Simulation summary

| Compound | Space group | Case | Method | Remark | top zone-centre optical mode [cm^-1] | expt. |
|---|---|---|---|---|---|---|
| aluminum antimonide | F-43m, no. 216 | pressurized to 4 GPa | PET-OMAD-S (machine-learned potential) | without LO-TO splitting | 335 | AlSb (F-43m) at ambient pressure: highest zone-centre phonon 319 cm⁻¹ (infrared reststrahlen reflectivity) |
| MoWC | Pmn21, no. 31 | - | DFT (r2SCAN) | without LO-TO splitting | 692 | - |
| MoSi2-type Ti2Pd | I4/mmm, no. 139 | biaxial ε∥ = -0.75%, (001) plane | DFT (PBEsol) | without LO-TO splitting | 316 | - |
| zinc-blende ZnSe | - | biaxial ε∥ = +1.6%, (001) plane | DFT (PBE) | without LO-TO splitting | 208 | unstrained ZnSe (zinc blende, F-43m): highest zone-centre phonon 205 cm⁻¹ (powder, 300 K, Raman scattering) |
| beta-tin | - | biaxial ε∥ = +3%, (001) plane | GFN1-xTB (tight binding) | without LO-TO splitting | 184 | unstrained Sn (β-Sn, I41/amd): highest zone-centre phonon 132.5 cm⁻¹ (Γ5 mode, neutron scattering) |
| cubic barium fluoride | Fm-3m, no. 225 | uniaxial strain ε = -2.4% along [001] | DFT (PBEsol) | without LO-TO splitting | 257 | unstrained BaF2 (fluorite, Fm-3m): highest zone-centre phonon 240.9 cm⁻¹ (single crystal, 300 K, Raman spectroscopy) |
| ZrAg2Zn | Fm-3m, no. 225 | - | DFT (PBEsol) | without LO-TO splitting | 185 | - |
| NaNbS2 | P63/mmc, no. 194 | - | DFT (PBEsol) | without LO-TO splitting | 420 | - |
| LuAsO3 | R-3c, no. 167 | - | DFT (PBEsol) | without LO-TO splitting | 559 | - |
| RbScS2 | R-3m, no. 166 | - | DFT (PBEsol) | without LO-TO splitting | 326 | - |
| AgCuAl | P3m1 | - | EAM (force field) | without LO-TO splitting | 260 | - |
| 3C-SiC | F-43m | +2.4% uniaxial strain along [110] | DFT (PBEsol) | without LO-TO splitting | 788 | unstrained SiC (3C (zinc blende), F-43m): highest zone-centre phonon 797.5 cm⁻¹ (292 K, FTIR reflectance) |
| PbHgO2 | R-3m | on the lattice of BaHgO2 | SevenNet-l3i5 (machine-learned potential) | without LO-TO splitting | 577 | - |
| VFeSb | F-43m | at 8 GPa | DFT (PBEsol) | without LO-TO splitting | 305 | - |
| rock-salt zirconium mononitride | - | -2.25% biaxial strain in (001), no Poisson relaxation | WC | without LO-TO splitting | 570 | - |
| MnP-type PtGe | Pnma | - | DFT (PBEsol) | without LO-TO splitting | 251 | - |